According to a learned potential, on a structure that the potential relaxed and DFT didn't, BiCu23GaAs7S32 (P-42m) has a volume after relaxation with a machine-learning interatomic potential instead of DFT of 18.45 Å³/atom, an energy of formation ΔE$_{f}$ from a machine-learned interatomic potential at the geometry optimized with that potential rather than DFT of -0.270 eV/atom and a ΔE$_{MLIP}$ vs. competing phases (MLIP-relaxed, not DFT-relaxed) of 58 meV/atom.
At the a learned potential, on a structure that the potential relaxed and DFT didn't level, K3Be2As2 (R-3m) shows a volume after relaxation with a machine-learning interatomic potential instead of DFT of 26.84 Å³/atom, an energy of formation ΔE$_{f}$ from a machine-learned interatomic potential at the geometry optimized with that potential rather than DFT of -0.407 eV/atom and a ΔE$_{MLIP}$ vs. competing phases (MLIP-relaxed, not DFT-relaxed) of 72 meV/atom.
According to a learned potential, on a structure that the potential relaxed and DFT didn't, Li2 O9 Pt2 Ti2 (P$\bar{3}$c1) has a volume after relaxation with a machine-learning interatomic potential instead of DFT of 10.27 Å³/atom, an energy of formation ΔE$_{f}$ from a machine-learned interatomic potential at the geometry optimized with that potential rather than DFT of -2.018 eV/atom and a ΔE$_{MLIP}$ vs. competing phases (MLIP-relaxed, not DFT-relaxed) of 28 meV/atom.
According to a learned potential, on a structure that the potential relaxed and DFT didn't, Ag2 O7 Ru2 (Fd$\bar{3}$m) has a volume after relaxation with a machine-learning interatomic potential instead of DFT of 11.40 Å³/atom, an energy of formation ΔE$_{f}$ from a machine-learned interatomic potential at the geometry optimized with that potential rather than DFT of -0.571 eV/atom and a ΔE$_{MLIP}$ vs. competing phases (MLIP-relaxed, not DFT-relaxed) of 49 meV/atom.
At the a learned potential, on a structure that the potential relaxed and DFT didn't level, Re1 Si2 Ta3 (P$\bar{6}$2m) shows a volume after relaxation with a machine-learning interatomic potential instead of DFT of 15.35 Å³/atom, an energy of formation ΔE$_{f}$ from a machine-learned interatomic potential at the geometry optimized with that potential rather than DFT of -0.522 eV/atom and a ΔE$_{MLIP}$ vs. competing phases (MLIP-relaxed, not DFT-relaxed) of 65 meV/atom.
According to a learned potential, on a structure that the potential relaxed and DFT didn't, C14 Hf18 N1 Nb3 Sb13 Tl1 (R3) has a volume after relaxation with a machine-learning interatomic potential instead of DFT of 19.59 Å³/atom, an energy of formation ΔE$_{f}$ from a machine-learned interatomic potential at the geometry optimized with that potential rather than DFT of -0.774 eV/atom and a ΔE$_{MLIP}$ vs. competing phases (MLIP-relaxed, not DFT-relaxed) of 104 meV/atom.
According to a learned potential, on a structure that the potential relaxed and DFT didn't, Co3 Cs1 S4 (P6/mmm) has a volume after relaxation with a machine-learning interatomic potential instead of DFT of 22.39 Å³/atom, an energy of formation ΔE$_{f}$ from a machine-learned interatomic potential at the geometry optimized with that potential rather than DFT of -0.646 eV/atom and a ΔE$_{MLIP}$ vs. competing phases (MLIP-relaxed, not DFT-relaxed) of 63 meV/atom.
According to a learned potential, on a structure that the potential relaxed and DFT didn't, Cu1 Hf15 N16 Y8 (Pmm2) has a volume after relaxation with a machine-learning interatomic potential instead of DFT of 15.22 Å³/atom, an energy of formation ΔE$_{f}$ from a machine-learned interatomic potential at the geometry optimized with that potential rather than DFT of -1.453 eV/atom and a ΔE$_{MLIP}$ vs. competing phases (MLIP-relaxed, not DFT-relaxed) of 141 meV/atom.
Experiment gives Zr2Si (I4/mcm) a volume of 19.39 Å³/atom (diffraction) and a formation enthalpy of -210 kJ/mol (298 K). According to a learned potential, on a structure that the potential relaxed and DFT didn't, Zr$_{2}$Si (dizirconium silicide) (I4/mmm) has a volume after relaxation with a machine-learning interatomic potential instead of DFT of 19.16 Å³/atom, an energy of formation ΔE$_{f}$ from a machine-learned interatomic potential at the geometry optimized with that potential rather than DFT of -0.701 eV/atom and a ΔE$_{MLIP}$ vs. competing phases (MLIP-relaxed, not DFT-relaxed) of 106 meV/atom.
At the a learned potential, on a structure that the potential relaxed and DFT didn't level, Ge2 Na1 O1 Ta1 V2 Zr1 (P4/nmm) shows a volume after relaxation with a machine-learning interatomic potential instead of DFT of 15.71 Å³/atom, an energy of formation ΔE$_{f}$ from a machine-learned interatomic potential at the geometry optimized with that potential rather than DFT of -0.981 eV/atom and a ΔE$_{MLIP}$ vs. competing phases (MLIP-relaxed, not DFT-relaxed) of 138 meV/atom.
According to a learned potential, on a structure that the potential relaxed and DFT didn't, K2 Na4 O9 Sr6 (P$\bar{3}$m1) has a volume after relaxation with a machine-learning interatomic potential instead of DFT of 16.75 Å³/atom, an energy of formation ΔE$_{f}$ from a machine-learned interatomic potential at the geometry optimized with that potential rather than DFT of -2.237 eV/atom and a ΔE$_{MLIP}$ vs. competing phases (MLIP-relaxed, not DFT-relaxed) of 100 meV/atom.
At the a learned potential, on a structure that the potential relaxed and DFT didn't level, Ni1 Sc3 (Cmcm) shows a volume after relaxation with a machine-learning interatomic potential instead of DFT of 20.49 Å³/atom, an energy of formation ΔE$_{f}$ from a machine-learned interatomic potential at the geometry optimized with that potential rather than DFT of -0.255 eV/atom and a ΔE$_{MLIP}$ vs. competing phases (MLIP-relaxed, not DFT-relaxed) of 16 meV/atom.
At the a learned potential, on a structure that the potential relaxed and DFT didn't level, Ca2 Ce1 Li1 S2 Se2 (Pmmn) shows a volume after relaxation with a machine-learning interatomic potential instead of DFT of 24.29 Å³/atom, an energy of formation ΔE$_{f}$ from a machine-learned interatomic potential at the geometry optimized with that potential rather than DFT of -2.186 eV/atom and a ΔE$_{MLIP}$ vs. competing phases (MLIP-relaxed, not DFT-relaxed) of 44 meV/atom.
At the a learned potential, on a structure that the potential relaxed and DFT didn't level, Au1 N2 Re1 (P6$_{3}$/mmc) shows a volume after relaxation with a machine-learning interatomic potential instead of DFT of 11.53 Å³/atom, an energy of formation ΔE$_{f}$ from a machine-learned interatomic potential at the geometry optimized with that potential rather than DFT of 0.166 eV/atom and a ΔE$_{MLIP}$ vs. competing phases (MLIP-relaxed, not DFT-relaxed) of 190 meV/atom.
At the a learned potential, on a structure that the potential relaxed and DFT didn't level, Bi2 Se2 Te2 Tl1 (R$\bar{3}$m) shows a volume after relaxation with a machine-learning interatomic potential instead of DFT of 29.95 Å³/atom, an energy of formation ΔE$_{f}$ from a machine-learned interatomic potential at the geometry optimized with that potential rather than DFT of -0.233 eV/atom and a ΔE$_{MLIP}$ vs. competing phases (MLIP-relaxed, not DFT-relaxed) of 57 meV/atom.
At the a learned potential, on a structure that the potential relaxed and DFT didn't level, Sc6Os6AuGa16 (Fm-3m) shows a volume after relaxation with a machine-learning interatomic potential instead of DFT of 16.57 Å³/atom, an energy of formation ΔE$_{f}$ from a machine-learned interatomic potential at the geometry optimized with that potential rather than DFT of -0.477 eV/atom and a ΔE$_{MLIP}$ vs. competing phases (MLIP-relaxed, not DFT-relaxed) of 40 meV/atom.